We ran PET-OMat-S (machine-learned potential) on Ti2Ta2Ru5Ni (P4mm) (-3.6% uniaxial strain along [100]) and found that its V/N is 14.6 Å³ per atom.
When rhombohedral Mo₂S₃Se (R3m, No. 160) (biaxially strained by -1% in the (0001) plane) is calculated with GFN1-xTB (tight binding) (remark: doubtful: it relaxed to a cell whose proportions differ from the given one's by over 8%), the V/N is 17.9 Å³ per atom.
We ran MACE-MPA-0 (machine-learned potential) on hexagonal VBC (P-6m2, No. 187) and found that its V/N is 7.4 Å³ per atom.
When InBN2 (P-4m2) is calculated with DFT-PBE, the V/N is 10.2 Å³ per atom.
We ran GFN1-xTB (tight binding) on orthorhombic Mo₃SnS₈ (Pmm2, No. 25) (biaxially strained by +1.2% in the (010) plane) (remark: doubtful: it relaxed to a cell whose proportions differ from the given one's by over 8%) and found that its V/N is 18.4 Å³ per atom.
We ran DFT-PBEsol on tetragonal CoFe₃ (P4/mmm, No. 123) (biaxially strained by -1.5% in the (001) plane) and found that its V/N is 10.9 Å³ per atom.
We ran DFT (r2SCAN) on tetragonal ThPt₂Si₂ (I4/mmm, No. 139) and found that its V/N is 18.0 Å³ per atom.
We ran DFT-PBE on monoclinic NaCrP₂S₇ (C2, No. 5) (biaxially strained by +2.4% in the (001) plane) and found that its V/N is 25.8 Å³ per atom.
We ran DFT-PBEsol on orthorhombic NbIrCoNi (Pmmm, No. 47) and found that its V/N is 12.8 Å³ per atom.
We ran SCAN on tetragonal Tl₂Te₅ (I4/m, No. 87) and found that its V/N is 35.6 Å³ per atom.
We ran DFT-PBE on trigonal GaAl₂H₉ (P-3m1, No. 164) and found that its V/N is 10.3 Å³ per atom.
When monoclinic HfNb₃Si₄ (Pm, No. 6) is calculated with DFT-PBEsol, the V/N is 15.5 Å³ per atom.
We ran PET-OMat-S (machine-learned potential) on ScAg2 (I4/mmm) and found that its V/N is 19.0 Å³ per atom.
We ran DFT-PBEsol on cubic SnP and found that its V/N is 21.0 Å³ per atom.
When trigonal PbMg₂Se₃ (P-3m1, No. 164) is calculated with PET-MAD-S 1.6 (machine-learned potential), the V/N is 23.4 Å³ per atom.
We ran DFT-PBE on cubic Pd₂Si (Fm-3m, No. 225) and found that its V/N is 15.7 Å³ per atom. Experiment gives Pd2Si (P-62m) a volume of 13.94 Å³/atom (diffraction).
When tetragonal CaSnZnO₃ (P4mm, No. 99) is calculated with rev-vdW-DF2, the V/N is 15.6 Å³ per atom.
When wurtzite CuI (P6₃mc, No. 186) is calculated with DFT-PBE, the V/N is 28.1 Å³ per atom. In experiments on it, the volume is 28.51 Å³/atom (diffraction).
When monoclinic YScO₃ (P2/m, No. 10) (biaxially strained by +0.5% in the (001) plane) is calculated with PET-OMAD-S+D3(BJ) (machine-learned potential), the V/N is 11.9 Å³ per atom.
We ran DFT (LDA) on wurtzite AlSb and found that its V/N is 28.3 Å³ per atom. As measured, AlSb (F-43m) has a volume of 28.86 Å³/atom (diffraction).
When FeNbS4 (P-6m2) is calculated with DFT (LDA), the V/N is 16.5 Å³ per atom.
We ran SevenNet-0 (machine-learned potential) on RuNi3Ge3Si (Pm) (-2.4% biaxial strain in the (001) plane) and found that its V/N is 13.5 Å³ per atom.
We ran PET-OMAD-S (machine-learned potential) on cubic InI (F-43m, No. 216) and found that its V/N is 55.7 Å³ per atom. As measured, InI (Cmcm) has a volume of 37.20 Å³/atom (diffraction).
When ilmenite-type LiNbO₃ (R-3, No. 148) (biaxially strained by +1.2% in the (10-10) plane) is calculated with DFT-PBEsol, the V/N is 11.2 Å³ per atom. Experimentally, unstrained LiNbO3 (R-3) has a volume of 11.26 Å³/atom (diffraction).